formula & space group & method & result & measured \\
\hline
F$_{4}$MgMn & Cmmm, No. 65 & r2SCAN+U & volume per atom 12.0 Å³ per atom & - \\
SrPtAuSb2 & P21/m & r2SCAN meta-GGA & absorption cross section per particle volume (C$_{abs}$/V) for a small sphere immersed in water, 400 to 700 nm 19 μm²/μm³; absorption cross section per particle volume (C$_{abs}$/V) for a small sphere immersed in water, 700 to 1350 nm 7.5 μm²/μm³ & - \\
NSc$_{4}$Sn$_{2}$ & I4/mmm, No. 139 & r2SCAN meta-GGA & shear modulus 47.2 GPa; Young modulus 120 GPa; transverse contraction ratio 0.27; density 5.01 g/cc; bulk modulus 88.9 GPa; elastic anisotropy (universal index) 1.0 & - \\
F$_{5}$MoORb$_{2}$ & I4mm, No. 107 & r2SCAN+U shifted to the HSE06 gap & long-wavelength refractive index 1.57; ε$_{∞}$ 2.47; RI at 589 nm 1.59; Δn (long-wavelength limit) 0.156; birefringence value (Δn) at λ = 589 nm 0.173; V$_{d}$ 42 & - \\
Cr$_{2}$O$_{8}$Sr$_{3}$Y & P1, No. 1 & r2SCAN+U shifted to the HSE06 gap & refractive index at 589 nm for light polarized at 45° to b 2.09; refractive index at 589 nm for light polarized nearly perpendicular to the ab plane 2.25; refractive index at 589 nm for light polarized at 46° to b 4.37 & - \\
SrAu4Al8Si & I4/mmm & r2SCAN meta-GGA & position of the reflectivity dip 570 nm; reflectance at the dip minimum 34 % & - \\
BCaIrN & P4/nmm, No. 129 & r2SCAN meta-GGA & volume per atom 13.2 Å³ per atom & - \\
Li$_{3}$Mg$_{2}$Se$_{6}$U & C2/m, No. 12 & r2SCAN shifted to the HSE06 gap & calculated blueshift of the absorption onset from the bandgap 0.21 eV; E$_{onset}$ (direct absorption, α = 10/μm) 2.52 eV; absorption coefficient at 589 nm from direct transitions 0.00 per μm; ideal solar cell efficiency η (thickness L = 0.5 μm, direct absorption) 15.0 % & - \\
Ni$_{5}$S$_{8}$ & F$\bar{4}$3m, No. 216 & r2SCAN meta-GGA & position of the reflectivity dip 510 nm; reflectance at the dip minimum 44 % & - \\
ZnTaNbO6 & P-31c & r2SCAN meta-GGA & NN Nb–O separation 1.99 Å; NN Ta–O separation 1.99 Å; NN Zn–O separation 2.17 Å & - \\
FeNiSb$_{2}$Zr$_{2}$ & R3m, No. 160 & r2SCAN meta-GGA & band gap pressure coefficient 5.5 meV/GPa; calculated dE_g/d ln V -0.77 eV; calculated hydrostatic deformation potential of the lowest direct gap (dE/d ln V) -0.73 eV; bulk modulus 139 GPa & - \\
AuCaGe$_{2}$ & Cmcm, No. 63 & r2SCAN meta-GGA & ε″ (interband, 0.5 eV) 59; ε″ (interband, 0.75 eV) 26; ε″ (interband, 1 eV) 19; ε″ (interband, 1.25 eV) 21; ε″ (interband, 1.5 eV) 15; ε″ (interband, 2 eV) 11 & - \\
FeLaNiO$_{6}$Zn & Cm, No. 8 & HSE06 hybrid DFT & calculated minimum direct band gap 0.82 eV & - \\
Nb$_{3}$O$_{24}$P$_{6}$Zr & R3, No. 146 & r2SCAN meta-GGA & Zr 4d orbital occupancy per atom 1.6; normalized first moment of the occupied Zr 4d projected density of states about the VBM -7.20 eV; Nb 4d orbital occupancy per atom 2.4; normalized first moment of the occupied Nb 4d projected density of states about the VBM -7.15 eV; P 3p orbital occupancy per atom 1.0; normalized first moment of the occupied P 3p projected density of states about the VBM -8.59 eV & - \\
C$_{16}$H$_{17}$BrO$_{4}$ & P2$_{1}$, No. 4 & r2SCAN + SOC & r2SCAN-calculated gap including spin-orbit effects 3.51 eV & - \\
AgHf$_{4}$N$_{3}$ & R$\bar{3}$m, No. 166 & r2SCAN meta-GGA & free-carrier plasma energy without interband screening 2.68 eV; lowest principal unscreened plasma frequency 2.15 eV; lowest plasmon frequency 14.42 eV; quasi-static Q$_{LSPR}$ (−ε$_{1}$/ε$_{2}$) at 633 nm 0.56; solar absorptance at zero transmittance 34 %; visible light transmittance of a 10 nm film 28 % & - \\
AuIrS$_{2}$ & P2/c, No. 13 & r2SCAN shifted to the HSE06 gap & calculated blueshift of the absorption onset from the bandgap 0.04 eV; E$_{onset}$ (direct absorption, α = 10/μm) 2.16 eV; absorption coefficient at 589 nm from direct transitions 8.1 per μm; ideal solar cell efficiency η (thickness L = 0.5 μm, direct absorption) 30.1 % & - \\
C$_{10}$H$_{8}$AgClN$_{2}$ & C2/c, No. 15 & r2SCAN+rVV10 & volume per atom 10.1 Å³ per atom & volume = 10.40 Å³/atom (298 K, diffraction) \\
trigonal Be₂AgTl₃F₈ & P-3m1 & r2SCAN + SOC & r2SCAN-calculated gap including spin-orbit effects 3.63 eV & - \\
C$_{5}$H$_{4}$N$_{2}$O$_{5}$Sr & P2$_{1}$/c, No. 14 & r2SCAN+rVV10 & C$_{46}$ 5.0 GPa & - \\
Cl$_{8}$Ge$_{3}$K$_{2}$ & C2/m, No. 12 & r2SCAN+rVV10 & ⟨q$_{Bader}$⟩(K) 0.87 e; ⟨q$_{Bader}$⟩(Ge) 1.19 e; ⟨q$_{Bader}$⟩(Cl) -0.66 e & - \\
Li2HPO3·H2O & P21/c & r2SCAN+rVV10 & C$_{46}$ -2.2 GPa & - \\
ClGaO$_{2}$Sn & P2$_{1}$/m, No. 11 & r2SCAN+rVV10 & volume per atom 19.9 Å³ per atom & - \\
Al$_{2}$Ba$_{3}$In$_{4}$ & C2/m, No. 12 & r2SCAN meta-GGA & ε″ (interband, 3 eV) 11; ε″ (interband, 5 eV) 6.0 & - \\